ordered Hf0.75Ti0.25S2 (P2/m, no. 10), isolated sheet, 1 layer
functional: r2SCAN+D3(BJ)
calculated energy gap: 1.09 eV

LaYO2I2 (Imma), sheet, 2 layers
functional: r2SCAN+D3(BJ)
energy of cleavage: 0.27 J m⁻²

CuPt-ordered InAlP2 (R3m), (11-20) surface, 8.0 Å film
functional: AM05
remark: doubtful: it includes the strain energy of another functional's geometry
E_surf: 0.74 J m⁻²

InLaPt (P-62m, no. 189)
functional: MACE-MPA-0 (machine-learned potential)
heat of formation: -1.00 eV/atom

CoGa3 (P42/mnm)
functional: revPBE
heat of formation: -0.22 eV/atom
expt.: formation enthalpy -118 kJ/mol (give or take 0.023, by high-temperature direct synthesis calorimetry)

cadmium(II) chloride (R-3m, no. 166), isolated sheet, 1 layer
functional: r2SCAN+D3(BJ)
energy of cleavage: 0.19 J m⁻²

WZ aluminum arsenide(11-20) surface, 16.2 Å film
functional: MS2
electron affinity χ: 3.73 eV
expt.: AlAs (zincblende, F-43m): electron affinity 3.5 eV (298 K)

AlInS3 (R3c, no. 161)
functional: SevenNet-0 (machine-learned potential)
Voigt–Reuss–Hill shear modulus: 30.38 GPa
E_Hill: 80.43 GPa
elastic constant C11: 128.5 GPa
elastic constant C12: 68.74 GPa
elastic constant C13: 46.32 GPa
elastic constant C33: 111.0 GPa

ordered In0.5Ga0.5As0.75Sb0.25 (Amm2, no. 38)
functional: GGA-PBE
heat of formation: -0.21 eV/atom

AlLuMgY(110) surface (F-43m, no. 216), 7.6 Å film
functional: GGA-PBEsol
E_surf: 1.19 J m⁻²

ordered W0.75Mo0.25Si2 (Immm, no. 71)
functional: PET-MAD-S 1.6 (machine-learned potential)
bulk modulus B_0: 200 GPa

MgO5Zr2(001) surface (Cmcm, no. 63), 15.6 Å film
functional: rigid-ion Morse (force field)
E_surf: 2.53 J m⁻²